Calculations on ScCu2Zn in Fm-3m (on the lattice of ScAu2Zn) with r2SCAN+D3(BJ)-ATM+SOC yield an average DOS within approximately ±0.2 eV of the Fermi level of 0.640 states/eV per atom and a Fermi velocity averaged over the Fermi surface of 5.107 10⁵ m/s.
Calculations on ScZrW4 in F-43m (-2.25% biaxial strain in the (111) plane) with LDA yield an average DOS within approximately ±0.2 eV of the Fermi level of 0.673 states/eV per atom.
With r2SCAN+SOC, we obtain for Pt3YP in P4mm, #99 an average DOS within approximately ±0.4 eV of the Fermi level of 0.458 states/eV per atom.
With PET-OMat-S (machine-learned potential), we obtain for Ir2NiPt2 in R-3m a shear modulus (VRH average) of 114.5 GPa, a Hill Young's modulus EH of 299.8 GPa, a C11 of 442.4 GPa, a C12 of 197.0 GPa, a C13 of 166.2 GPa and a C33 of 422.4 GPa.
With PET-MAD-S 1.6 (machine-learned potential), we obtain for ordered ZrIn0.5Al0.5 in P4/mmm, #123 a lowest zone-centre optic mode frequency (negative when imaginary) of 99.42 cm⁻¹.
With r2SCAN, we obtain for InY3S6 in R3, #146 a cell parameter a of 6.831 Å, a c lattice constant of 18.29 Å, a density of 3.868 g/cc and a mean nearest-neighbour distance of 2.654 Å.
Calculations on indium niobate (InNbO4) in F-43m, #216 with r2SCAN (remark: without LO-TO splitting) yield a highest phonon wavenumber at q = 0 (without LO–TO splitting) of 991 cm⁻¹. Measurements on InNbO4 (P2/c) find a highest zone-centre phonon of 817 cm⁻¹ (powder, Raman spectroscopy).
Calculations on YNiSe in Amm2, #38 with HSE06 yield a theoretical VBM–CBM gap of 0.0 eV.
With HSE06, we obtain for W2SO5 in P4mm, #99 ((110) in-plane biaxial strain of +1%) a theoretical direct gap Eg,dir of 1.839 eV, an E_strain of 2.073 meV per atom and a mean in-plane normal stress in the tension-positive convention of 1.699 GPa.
With PET-MAD-S 1.6 (machine-learned potential), we obtain for GeSiO4 in Cmmm (+2% biaxial strain in the (001) plane) an E_strain of 8.881 meV per atom and a mean in-plane normal stress in the tension-positive convention of 7.910 GPa.
Calculations on TeSe2 in C2, #5 (4 GPa) with HSE06+D3(BJ) yield a theoretical VBM–CBM gap of 0.6 eV.
With LDA, we obtain for Hf4Nb4ZnIn in Cmmm an average DOS within approximately ±0.2 eV of the Fermi level of 0.914 states/eV per atom.
Calculations on AuLaAs in P3m1, #156 with r2SCAN yield an average DOS within approximately ±0.2 eV of the Fermi level of 0.521 states/eV per atom, a Fermi velocity averaged over the Fermi surface of 4.297 10⁵ m/s, a direction-averaged Drude plasma frequency of 3.463 eV, a bare in-plane plasma frequency ωp,ab of 3.337 eV, a Drude plasma energy ħω_p along the c axis of 3.704 eV and a ρ × λ (directional average) of 20.26 10⁻¹⁶ Ω m².
Calculations on BeZn4S5 in I-4m2 (-1.2% biaxial strain in the (001) plane) with r2SCAN yield an E_strain of 1.822 meV per atom and a mean in-plane normal stress in the tension-positive convention of -1.334 GPa.
Calculations on PbCdAg2Te4 in I-42m, #121 with PBEsol yield an average DOS within approximately ±0.2 eV of the Fermi level of 0.274 states/eV per atom, a shear modulus (VRH average) of 10.96 GPa, a Hill Young's modulus EH of 30.29 GPa, a C11 of 52.15 GPa, a C12 of 38.53 GPa and a C13 of 38.43 GPa.
With PET-OMAD-S (machine-learned potential), we obtain for fluorite-type Sn2Pt ((110) in-plane biaxial strain of +2.4%) a lowest zone-centre optic mode frequency (negative when imaginary) of 110.6 cm⁻¹.
Calculations on PoGa2Te4 in I4/m, #87 with r2SCAN yield a density of 6.066 g/cc, a mean nearest-neighbour distance of 2.716 Å, a cell parameter a of 8.246 Å, a c lattice constant of 6.915 Å and a ⟨d⟩ from the Te site to its 2 NNs of 2.651 Å.
Calculations on pseudowollastonite-type strontium metasilicate (ε_biax = +1.6% in the (100) plane, all other strains zero) with r2SCAN yield a lowest zone-centre optic mode frequency (negative when imaginary) of 83.94 cm⁻¹.
Calculations on Ag2CaSeTe in P3m1, #156 with TASK yield a me* of 0.20 mₑ.
Calculations on RuAl in P21/m, #11 (lattice fixed to that of AlCu) with PBEsol+DMFT (remark: doubtful: a control may not isolate what it is meant to, or may not be quite as described) yield a mass enhancement m*/m of 1.223.
Calculations on fergusonite lutetium niobate (+2.4% axial strain in the [100] direction) with r2SCAN yield a lowest zone-centre optic mode frequency (negative when imaginary) of 109.2 cm⁻¹, a mean clamped-ion dielectric constant of 4.591 and a polarization-averaged long-wavelength refractive index of 2.143.
With HSE06, we obtain for ZnZrRuRh in F-43m a bulk modulus of 190 GPa.
Calculations on Al3NiPtRh in P3m1, #156 with MACE-MPA-0 (machine-learned potential) (remark: without LO-TO splitting) yield a highest phonon wavenumber at q = 0 (without LO–TO splitting) of 305 cm⁻¹.
Calculations on Ba3ZnO in Pm-3m (on the lattice of Ca3ZnO) with r2SCAN yield a mean nearest-neighbour distance of 2.601 Å and a ⟨d⟩ from the Ba site to its 2 NNs of 2.402 Å.
Calculations on antiperovskite Ca3SnO in Pm-3m (+1.5% biaxial strain in the (111) plane, other dimensions held) with HSE06 (remark: without LO-TO splitting) yield a highest phonon wavenumber at q = 0 (without LO–TO splitting) of 280 cm⁻¹.
Calculations on CdTi3 in P63/mmc, #194 with HSE06 yield a volume of 18 Å³/atom.
With r2SCAN, we obtain for TiPtSi in F-43m a volume of 17 Å³/atom.
With r2SCAN+rVV10, we obtain for AsNbO4 in I41/a, #88 a me* of 0.74 mₑ.
Calculations on Na2Bi2O2SSe in P4mm (+1.5% uniaxial strain along [001], other dimensions held) with BLYP yield an E_strain of 0.966 meV per atom and a uniaxial normal stress (compression negative) of 1.180 GPa.
Calculations on AgCdTi4 in P4/mmm, #123 with MACE-MPA-0 (machine-learned potential) yield a formation energy per atom of -0.1 eV per atom.
With r2SCAN, we obtain for ZnTi3N2 in P63/mmc, #194 a volume of 12 Å³/atom.
With PET-MAD-S 1.6 (machine-learned potential), we obtain for CV2 in P-3m1, #164 (+2.4% axial strain in the [11-20] direction) an E_strain of 6.877 meV per atom and a uniaxial normal stress (compression negative) of 8.159 GPa.